Simulation summary

TiSTe (Aem2) / BEEF-vdW / near-Fermi-level density of states (DOS, window half-width ≈ 0.2 eV): 0.494 states/eV per atom
CoRu2PdGe4 (Pm, no. 6) / PET-OMat-S (machine-learned potential) / compression modulus: 157 GPa
CoPtSe4 (C2/m, no. 12) / HSE06 (remark: doubtful: it includes the strain energy of another functional's geometry) / E − E(P2/m ordering): 0.763 meV atom⁻¹
InAl4As4Sb (R3m, no. 160), (0001) in-plane biaxial strain of -1% / r2SCAN / volume: 25 Å^3/atom
PbZnSn2SeS3 (Cm, no. 8) / HSE06 / calculated energy band gap: 0.4 eV
CrP2Se6 (R3, no. 146), (0001) in-plane biaxial strain of -3% / GAM / magnetic moment: 0.2 μ_B/atom
YSc2In2N5 (R3m), +1.5% uniaxial strain along [0001] / r2SCAN / volume: 13 Å^3/atom
C2H6Cl5TaTe (Cmc21, no. 36), P = 2 GPa / rVV10 / harmonic average of the effective mass of holes over crystal directions: 1.279 mₑ
Co5Pt4 (I4/mmm, no. 139) / PBEsol / volume: 13 Å^3/atom
GaSe2 (P1, no. 1) / PBEsol (remark: doubtful: this method may have relaxed the cell to another structure than the given one) / Voigt–Reuss–Hill shear modulus: 19.68 GPa / modulus of elasticity (Hill average): 47.53 GPa
zinc aluminum selenide (R-3m, no. 166) / LDA / harmonic average of the effective mass of holes over crystal directions: 0.627 mₑ
NdIrSb (I41md, no. 109) / MS-B86bl / magnetic moment: 1.0 μ_B/atom
carbon dioxide (Pnma, no. 62), P = 2 GPa / rVV10 / volume: 12 Å^3/atom; vs expt.: CO2 (Pa-3) at ambient pressure: volume = 14.82 Å³/atom (150 K, diffraction)
K2Li2SeTe (P4mm, no. 99) / SevenNet-0 (machine-learned potential) / volume: 28 Å^3/atom
NbIr2Al (Fm-3m) / r2SCAN / formation energy from the elements: -0.6 eV/atom
Co3IrGe4 (C2/m) / HSE06 / volume: 14 Å^3/atom
monoclinic Ba2BiTaO6 / SCAN / electron effective mass m*: 0.48 mₑ
Sc6CoNi (Pmmm) / PBEsol / near-Fermi-level density of states (DOS, window half-width ≈ 0.2 eV): 1.476 states/eV per atom / spin polarization ratio near the Fermi energy: 1.77 % / maximum local spin moment: 0.111 μ_B
NbGe2O6 (P-31m, no. 162) / MACE-MPA-0 (machine-learned potential) / lowest Γ-point phonon frequency excluding acoustic modes (imaginary reported as negative): 134.7 cm⁻¹
Ca3Sc3Sn2TaO14 (P321, no. 150), P = 6 GPa / r2SCAN / volume: 13 Å^3/atom
SrPdO3 (P63/mmc, no. 194) / DD-r2SCANH / calculated energy band gap: 3.6 eV
ordered Ge0.5Si2.5N4 (F-43m, no. 216) / GLLB-SC / electron effective mass m*: 0.40 mₑ
CdSn5Te6 (C2/m, no. 12), (001) in-plane biaxial strain of +3% / r2SCAN / strain energy per atom: 10.76 meV atom⁻¹ / average in-plane stress (tensile positive): 1.802 GPa
Sc2GeSe4 (P1, no. 1), ordering with P1 symmetry, 50% of pairs unlike / PET-OMat-S (machine-learned potential) / formation energy from the elements: -1.2 eV/atom
HfMn3Ga8 (P3m1, no. 156), P = 3 GPa / PBEsol / near-Fermi-level density of states (DOS, window half-width ≈ 0.4 eV): 0.457 states/eV per atom / spin polarization ratio near the Fermi energy: 3.78 % / maximum local spin moment: 3.162 μ_B
tin selenide, ultrathin sheet, under an in-plane biaxial strain of +1.5% / SevenNet-0 (machine-learned potential) / lowest Γ-point phonon frequency excluding acoustic modes (imaginary reported as negative): 40.76 cm⁻¹
Na3InCl6 (R3, no. 146), P = 3 GPa / DD-r2SCANH / calculated lowest direct bandgap: 7.402 eV
Ga4Al4P5As3 (P3m1, no. 156) / optPBE-vdW / electron effective mass m*: 0.18 mₑ
ordered Sn0.6Ge0.1Si0.3 (R3m, no. 160), (0001) in-plane biaxial strain of +1.5% / TPSS (remark: doubtful: the k-mesh, or the interpolation on it, may be too coarse) / near-Fermi-level density of states (DOS, window half-width ≈ 0.2 eV): 0.085 states/eV per atom
Fe3Ni (P2/m, no. 10) / PBEsol+SOC / magnetic moment: 2.0 μ_B/atom
MgCdHg2Te4 (I-4m2, no. 119) / HSE06 (remark: doubtful: it includes the strain energy of another functional's geometry) / formation energy from the elements: -0.4 eV/atom
Ta2Pd4Ag3 (C2/m, no. 12) / PET-OMat-S (machine-learned potential) / volume: 16 Å^3/atom